Experiment gives CaSeO4 (phase not stated) a formation enthalpy of -265.25 kcal/mol (298 K). With DFT (LDA), we obtain for CaSeO4 [I-4] an E_f of -1.74 eV per atom. Calculations on BaPbTi₂O₆ [P4mm] with DD-RSH-CAM+SOC yield a computed Eg^dir of 4.463 eV. Experimentally, PbTe (Fm-3m) has a volume of 29.18 Å³/atom (diffraction). Calculations on rock-salt PbTe [Fm-3m] with hybrid DFT (HSE06) yield a cell volume per atom of 34.6 A^3/atom. With rVV10, we obtain for YFI₂ [P6₃/mmc] an elastic constant C13 of 11.39 GPa, an elastic constant C33 of 35.48 GPa, an elastic constant C44 of 7.77 GPa and a Poisson's ratio (Hill) of 0.296. With DD-r2SCANH, we obtain for In₂Si₂O₇ [P2₁/c] a computed Eg^dir of 6.461 eV. With SCAN+rVV10, we obtain for BiAsSeTe₂ [R-3m] an E_f of -0.11 eV per atom. Calculations on FrCs₃I₄ [Cmmm] with DFT (r2SCAN) yield a lowest optical phonon frequency at Γ (imaginary shown as negative) of 17.97 1/cm, a one-third of the trace of the high-frequency dielectric tensor of 2.639 and an orientationally averaged refractive index in the long-wavelength limit of 1.624. Calculations on ScFe2In [Fm-3m] with v2-sregTM yield a total magnetic moment per atom of 0.93 μB/atom. With DFT-PBEsol, we obtain for ScZrSi₂Bi₂ [P4mm] a lowest optical phonon frequency at Γ (imaginary shown as negative) of 78.92 1/cm. With DFT (r2SCAN), we obtain for Ga₂Al₂PSb₃ [R3m] a computed energy gap of 0.00 eV. With DFT (r2SCAN), we obtain for Pt₃Ni₂In [P4/mmm] (remark: doubtful: the result may have an error that comes from the set-up or the analysis) a lowest optical phonon frequency at Γ (imaginary shown as negative) of -69.49 1/cm. With EAM (force field), we obtain for Ti₂NiAl₈ [P4/mmm] a bulk elastic modulus of 65 GPa. With PET-OMat-S (machine-learned potential), we obtain for Ba₂HfZrO₆ [P4/mmm] (-0.8% (001) biaxial strain) an isotropic average of the lattice thermal conductivity tensor at room temperature of 5.776 W/m-K, a κ_lat ⊥ c at room temperature of 5.594 W/m-K, a c-axis component of the lattice thermal conductivity tensor at room temperature of 6.140 W/m-K and an average lattice thermal conductivity of the isotopically pure crystal at room temperature of 5.802 W/m-K. With DFT-PBEsol, we obtain for Si3N2O3 [Cmcm] an average electron effective mass of 0.50 m_0. Calculations on KNaAl2Si2 [P4mm] with SevenNet-0 (machine-learned potential) yield a cell volume per atom of 24.0 A^3/atom. Calculations on TaAsO [P2₁/c] with TASK yield a computed energy gap of 0.00 eV. Calculations on Ta₄WC₂N₃ [P3m1] with SevenNet-0 (machine-learned potential) yield a bulk elastic modulus of 274 GPa. When TiS3 (P21/m) is measured, the highest zone-centre phonon is 559 cm⁻¹ (Ag diatomic S-S stretch, Raman). With GFN1-xTB (tight binding), we obtain for TiS₃ [Cmcm] (remark: doubtful: it relaxed to a cell whose proportions differ from the given one's by over 8%; without LO-TO splitting) an ω_max(Γ) of 508 1/cm. With DFT (LDA), we obtain for Na₃TlI₄ [Cmmm] a one-third of the trace of the high-frequency dielectric tensor of 4.333 and an orientationally averaged refractive index in the long-wavelength limit of 2.082. Calculations on Li2PtO3 [C2/m] (at 15 GPa) with DFT (r2SCAN) yield a static k value of 11.7. With PET-OMat-S (machine-learned potential), we obtain for Fe₅Ge [Cmmm] a bulk elastic modulus of 128 GPa. Calculations on CaMgPH [R-3m] (under biaxial strain of +2% in the (11-20) plane, other dimensions fixed) with HSE03 (remark: without LO-TO splitting) yield an ω_max(Γ) of 1142 1/cm. Calculations on PtPd₂Ga [Fmmm] with r2SCAN+SOC yield a density of states N(E) averaged over approximately EF ± 0.4 eV of 0.527 states/eV per atom. Calculations on L12-ordered Fe₃Pt (under biaxial strain of +2.4% in the (110) plane, other dimensions fixed) with hybrid DFT (HSE06) yield a lowest optical phonon frequency at Γ (imaginary shown as negative) of 104.8 1/cm.